First-principles data

PET-OMat-S (machine-learned potential) gives C₂MgY₂ (P6̄m2) a lowest ω_opt(Γ) (< 0 if imaginary) of 84.07 cm-1.
PET-MAD-S 1.6 (machine-learned potential) gives In3ScAl2N6 (P31m) a lowest ω_opt(Γ) (< 0 if imaginary) of 134.2 cm-1.
PBE+D3(BJ) gives In4Te2SeS (P3m1) a mean distance to the closest neighbouring atom of 2.714 Å, a lattice parameter a of 4.134 Å, a cell parameter along the c axis of 16.89 Å and a ⟨d⟩ from the In site to its 4 NNs of 2.740 Å.
GGA-PBEsol gives SnSi7C4Ge4 (P3m1) (-1.6% biaxial strain in the (0001) plane) a volume per atom of 15.6 Å3/atom.
GGA-PBEsol predicts that CoMn (Pm3̄m) has a density of states within about 0.2 eV of the Fermi energy of 0.903 states/eV per atom, an avg. Fermi velocity vF of 3.100 10⁵ m/s, a spin polarisation near the Fermi level of 81.67 %, a GH of 115.4 GPa, a polycrystalline Young's modulus (Hill) of 295.8 GPa and an elastic modulus C11 of 332.1 GPa.
GGA-PBEsol gives HfO₈Ti₂Zr (P4̄m2) (-1.6% (110) biaxial strain) a volume per atom of 12.5 Å3/atom.
GGA-PBE gives C₁₂CdLi (P6/mmm) (remark: doubtful: it relaxed to a cell whose proportions differ from the given one's by over 8%) a volume per atom of 13.6 Å3/atom.
HSE predicts that ZrSi2O6 (C222) (at 3 GPa) has a calculated minimum vertical band gap of 7.011 eV.
HSE06@PBE gives BiSb3SeTe5 (Cm) (-2.4% biaxial strain in the (100) plane) a calculated E_gap of 0.15 eV.
CHGNet 0.3.0 (machine-learned potential) predicts that FeNi₂ (I4/mmm) (remark: without LO-TO splitting) has an ω_max(Γ) of 201 cm-1.
PBE+U predicts that DyCr4Zn3O12 (Im-3) has an E_form of -2.17 eV/atom.
RPBE predicts that a nanosheet of SSeTi (remark: doubtful) has a WF of 5.37 eV.
SevenNet-l3i5 (machine-learned potential) gives Zn (R3̄m) an elastic modulus C11 of 74.37 GPa, an elastic modulus C12 of 71.56 GPa, an elastic modulus C13 of 74.43 GPa, an elastic modulus C33 of 87.07 GPa and an elastic modulus C44 of 7.20 GPa.
Measurements on BaO3Ti (Amm2) find a volume of 12.85 Å³/atom (diffraction). PET-OMAD-S (machine-learned potential) predicts that BaO₃Ti (Amm2) has a volume per atom of 12.8 Å3/atom.
r²SCAN predicts that ordered Ge₀.₅Si₁.₅C₃ (Cm) (+1.2% (010) biaxial strain) has a volume per atom of 9.9 Å3/atom.
MACE-MPA-0 (machine-learned potential) gives ordered ZrS₀.₅Se₁.₅ (P3̄m1) (remark: doubtful: it includes the strain energy of another functional's geometry) an E_form of -1.36 eV/atom.
DFT-LDA gives HfZrGe2Se8 (Pmm2) (at 7.5 GPa) a volume per atom of 20.8 Å3/atom.
RPBE gives LiCoF4 (P21/c) (-2% uniaxial strain along [100]) (remark: not the ground state) a net magnetization of 0.67 μB/atom.
r²SCAN gives ordered Ba₀.₇₅Ca₀.₂₅F₂ (Pm3̄m) a volume per atom of 18.1 Å3/atom.
RPBE predicts that ordered Ge₀.₂₅Si₀.₇₅ (R3m) has a calculated minimum vertical band gap of 1.179 eV.
PBE+D3(BJ) predicts that CdS₂SeZn₂ (P3m1) (+1.2% (0001) biaxial strain) has an electron effective mass of 0.13 m_0.
r2SCAN+D3(BJ)-ATM gives a sheet of SnSTe (remark: doubtful) a WF of 5.70 eV.
rigid-ion Morse (force field) predicts that SnSiO4 (C2/c) has a lowest ω_opt(Γ) (< 0 if imaginary) of -36.17 cm-1.
GGA-PBE predicts that Si₂V (I4/mmm) (remark: doubtful: it includes the strain energy of another functional's geometry) has an energy relative to the P6422 phase of 68.48 meV per atom.